Q: What does r2SCAN meta-GGA give for RaNiSi in #64?
A: The calculated band gap is 0.00 eV.

Task: estimate the HSE06 hybrid DFT result for ZrCl4 in #29.
Answer: calculated band gap 4.85 eV

Q: What does RPBE give for a (001)-oriented surface of MgCuSn in #129?
A: The adsorption energy of H by RPBE is 0.37 eV.

Task: estimate the the study of a defect (r2SCAN, against HSE06's band edges) result for the point defect H_i in KNaO2 in #194.
Answer: defect's formation energy in mid-gap, under the growth that favours it 0.45 eV

Q: What does r2SCAN+rVV10 give for TiNbS4 in #12?
A: The volume is 19.3 Å³ per atom.

Task: estimate the PBEsol result for GaAs: the GaAs(110) surface with 1 O, 1 S and 2 H added, structure 64ddf8.
Answer: energy from the start -1.62 eV

Task: estimate the r2SCAN meta-GGA result for a (10-14)-oriented surface of La2NS in #166.
Answer: work function 1.86 eV

Measurements on Pb8O5(AsO4)2 (C2/m) find a volume of 17.71 Å³/atom (diffraction).
Task: estimate the r2SCAN meta-GGA result for Pb8O5(AsO4)2 in #12.
Answer: volume 18.1 Å³ per atom

Task: estimate the HSE06 defect energies in mass-action equilibrium result for N-doped Cu2O (10^15 cm⁻³) grown at 780 °C with an anion share of 0.5.
Answer: log10 of the compensating charge per cm³ 13.02

Q: What does r2SCAN meta-GGA give for Y2Ru2Rh3B4 in Fmmm?
A: The volume is 13.6 Å³ per atom.

Q: What does r2SCAN+rVV10 give for the (001) surface of Ca(NH2)2 in C2/m?
A: The surface energy is 0.15 J/m².

Q: What does RPBE give for Ru(0001) with a top layer of Ir3Ru (temp. 160 °C, pressure 10000 Pa) (remark: counted from water less hydrogen)?
A: The energy of adsorbed O is 0.72 eV.

Q: What does r2SCAN+rVV10 give for Zr2Sn2S7 in #166?
A: The formation energy is -1.17 eV per atom.

Q: What does r2SCAN give for As-doped CdTe (10^16.8 cm⁻³) grown at 1000 °C with an anion share of 0.27?
A: The log10 of the holes per cm³ is 17.85, the acceptor level is 0.0518 eV, the log10 of the solubility per cm³ is 20.01 and the supersaturation is -1.27 eV.

Task: estimate the DFT (PBE) result for Ca2PdPt in #225.
Answer: formation energy -0.78 eV per atom

Task: estimate the HSE06+D3 result for Li3LaBi2 in #164.
Answer: formation energy -0.95 eV per atom